Simulation summary

At the MACE-MPA-0 (machine-learned potential) level, L12 MnPt3 [Pm-3m] (+2% biaxial strain in the (111) plane, other dimensions held) shows a strain energy of 18.91 meV/atom and an average in-plane stress (σxx + σyy)/2 (tensile > 0) of 9.294 GPa.
According to MS-PBEl, Sc2SnN [R-3m] has an enthalpy of formation of -1.3 eV atom⁻¹.
According to GAM, rhombohedral KIrSe2 [R-3m] (remark: without LO-TO splitting) has a highest phonon wavenumber at q = 0 (without LO–TO splitting) of 193 1/cm.
At the r2SCAN level, orthorhombic Li2H4O2BrI [Pmm2] (+1% uniaxial strain along [001], other dimensions held) (remark: without LO-TO splitting) shows a highest phonon wavenumber at q = 0 (without LO–TO splitting) of 3609 1/cm.
At the PET-OMAD-S (machine-learned potential) level, Nb3Pd [Pm-3n] shows a speed of sound (longitudinal, polycrystalline) of 5.322 km/s, an isotropic aggregate VS of 2.685 km/s and a Debye temperature (elastic) of 349.2 K.
At the rVV10 level, CaBr4 [P-1] (remark: doubtful: it includes the strain energy of another functional's geometry) shows an enthalpy of formation of -1.5 eV atom⁻¹.
At the PBEsol+SOC level, L12 triiron aluminide shows a net magnetization of 1.7 μB per atom. As measured, Fe3Al (Fm-3m) has a saturation moment per atom of 1.3 μB.
At the OFR2 level, rhombohedral Ba2Mg3In [R-3m] shows an electronic density of states near the Fermi level (within about 0.2 eV) of 0.834 states/eV per atom.
At the SG4 level, orthorhombic barium titanate shows a volume per atom of 13 Å³/atom. In the lab, it shows a volume of 12.87 Å³/atom (diffraction).
According to PET-OMAD-S+D3(BJ) (machine-learned potential), rhombohedral Y2Sc2AlN5 [R3m] (+2% uniaxial strain along [1-100]) has a volume per atom of 12 Å³/atom.
According to HSE06, monoclinic SnZnS2 [C2] has a computed band gap of 1.0 eV.
According to HISS, cubic Nb2CrMn [Fm-3m] (+2% uniaxial strain along [001], other dimensions held) has a computed band gap of 0.0 eV.